Calculated properties

Calculations on V₂ZrH₄ (I4₁/a) with MACE-MPA-0 (machine-learned potential) yield an enthalpy of formation of -0.4 eV/atom.
Calculations on ordered Sc₀.₂₅Ga₀.₂₅Al₀.₅N (Cm) (-1.5% [010] uniaxial strain) with PBEsol yield an electron effective mass of 0.29 mₑ.
With vdW-DF-C09, we obtain for AlBNP (P6̄m2) (lattice parameters set to AlBNAs values) a lowest optical-branch frequency at the BZ center (negative for an imaginary mode) of 48.85 cm^-1.
With PBEsol, we obtain for Rh3Si2 (P-3m1) a lowest optical-branch frequency at the BZ center (negative for an imaginary mode) of 175.4 cm^-1.
With PET-OMat-S (machine-learned potential), we obtain for TiSi₄C₅ (I4̄m2) an incompressibility of 192 GPa.
With SevenNet-l3i5 (machine-learned potential), we obtain for Cs2SnGeI6 (P4/m) (-3% uniaxial strain along [001]) a total energy per atom referenced to zero strain of 4.348 meV/atom and a uniaxial stress σ (positive in tension) of -1.100 GPa.
With SevenNet-l3i5 (machine-learned potential), we obtain for Sn₃TiS₄Se₄ (C2/m) (remark: without LO-TO splitting) a highest-frequency Γ mode without LO–TO splitting of 287 cm^-1.
With r2SCAN, we obtain for AlGaBiInSb₄ (Aem2) (-2% equibiaxial strain in (100)) a near-Fermi-level density of states (DOS, window half-width ≈ 0.4 eV) of 0.207 states/eV per atom, a total energy per atom referenced to zero strain of 5.326 meV/atom and an avg. in-plane stress (+ = tension) of -1.170 GPa.
Calculations on HgGeSb₂ (R3m) (under uniaxial strain of +1.6% in the [0001] direction, other dimensions fixed) with PBEsol yield a near-Fermi-level density of states (DOS, window half-width ≈ 0.2 eV) of 0.335 states/eV per atom, a total energy per atom referenced to zero strain of 1.731 meV/atom and a uniaxial stress σ (positive in tension) of 1.101 GPa.
Calculations on Cu2InGaO4 (P-3m1) with r2SCAN (remark: doubtful) yield a hole effective mass mh* harmonically averaged over directions of 3.073 mₑ.
Calculations on Ni₃Co₃Fe₂ (Pmmm) (+4.5% equibiaxial strain in (001)) with PBE yield a volume of 11 Å3/atom.
Calculations on ordered W₀.₅Mo₀.₅Se₁.₅Te₀.₅ (P3m1) (-2.25% [112̄0] uniaxial strain) with PBEsol yield a theoretical smallest direct gap of 1.018 eV.
Calculations on In2Ga3AlN6 (Cm) with GFN1-xTB (tight binding) yield a volume of 14 Å3/atom.
Calculations on Sn₂ZnO₅ (Cmcm) with PBEsol (remark: doubtful) yield a hole effective mass mh* harmonically averaged over directions of 1.216 mₑ.
With PBEsol, we obtain for ordered Hf₁.₅Ti₀.₅NbN₃ (P3̄m1) (+1.5% (0001) biaxial strain, out-of-plane dimension fixed) a near-Fermi-level density of states (DOS, window half-width ≈ 0.4 eV) of 0.372 states/eV per atom, a total energy per atom referenced to zero strain of 9.741 meV/atom and an avg. in-plane stress (+ = tension) of 9.610 GPa.
Calculations on hcp Ta with PBE yield a volume of 19 Å3/atom. When Ta (P-421m) is measured, the volume is 18.44 Å³/atom (295 K, diffraction).
With LDA, we obtain for BiMnS3 (C2/m) (remark: doubtful: the gap is so narrow that the bands may be inverted) an electron effective mass of 0.51 mₑ.
With PBE+U, we obtain for FeLi₃As₂O₈ (C2/c) a volume of 11 Å3/atom.
With PBEsol, we obtain for ordered Ga₀.₂Sc₀.₈N (I4/m) (remark: without LO-TO splitting) a highest-frequency Γ mode without LO–TO splitting of 570 cm^-1.
Calculations on B20 OsSi with optB86b-vdW yield a theoretical bandgap of 0.5 eV. Experimentally, it has a band gap of 0.34 eV (direct).
With PBE, we obtain for Fe₁₀Mo₂Er (Immm) an enthalpy of formation of 0.0 eV/atom.
Calculations on MoTi (Cmmm) (-2.4% [010] uniaxial strain) with r2SCAN yield a near-Fermi-level density of states (DOS, window half-width ≈ 0.2 eV) of 1.223 states/eV per atom and a ⟨vF⟩ of 4.360 10⁵ m/s.
Calculations on CaF2 (Fm-3m) with GW (G0W0 from PBE) yield a theoretical smallest direct gap of 10.91 eV. Experiment gives it a smallest direct gap of 11.7 eV (fluorite, single crystal, Γ15-Γ1 interband transition, above exciton peak, reflection spectra).
Calculations on GaBP₂ (P3m1) (+2% equibiaxial strain in (0001)) with LDA yield a lowest optical-branch frequency at the BZ center (negative for an imaginary mode) of 119.9 cm^-1.
With LDA, we obtain for MoSeTe (P6̄m2) (remark: doubtful) a hole effective mass mh* harmonically averaged over directions of 0.949 mₑ.
With PBEsol, we obtain for Ta3Nb4WC4 (P3m1) an enthalpy of formation of -0.5 eV/atom.
With PBEsol, we obtain for AlLaO₃ (Imma) a lowest optical-branch frequency at the BZ center (negative for an imaginary mode) of 45.89 cm^-1, an average electronic part of the relative permittivity of 4.756 and a directionally averaged long-wavelength refractive index of 2.181. Measurements on AlLaO3 (R-3c) find a refractive index of 2 (single crystal, at 611 nm). Measurements on AlLaO3 (phase not stated) find an electronic permittivity of 4.
Calculations on AlScBi₂O₆ (R3) with PBEsol yield an enthalpy of formation of -2.3 eV/atom.
With MACE-MPA-0+D3(BJ) (machine-learned potential), we obtain for Bi3SbSe6 (R-3m) (remark: without LO-TO splitting) a highest-frequency Γ mode without LO–TO splitting of 195 cm^-1.
Calculations on Ga₄Mn (Im3̄m) with PET-OMat-S (machine-learned potential) yield an enthalpy of formation of -0.2 eV/atom.
With PBEsol, we obtain for NiMoP2 (P63/mmc) (+2.4% uniaxial strain along [0001]) a near-Fermi-level density of states (DOS, window half-width ≈ 0.2 eV) of 0.310 states/eV per atom, a total energy per atom referenced to zero strain of 5.933 meV/atom and a uniaxial stress σ (positive in tension) of 5.737 GPa.
Calculations on beta-SnCsI₃ with LAK yield a hole effective mass mh* harmonically averaged over directions of 0.084 mₑ.